Computed values

Re2O7 in P2_12_12_1, orthorhombic | DFT (PBE) (remark: it relaxed far from the starting structure) | formation energy from the elements -1.57 eV atom⁻¹; vs observed: formation enthalpy = -1240 kJ/mol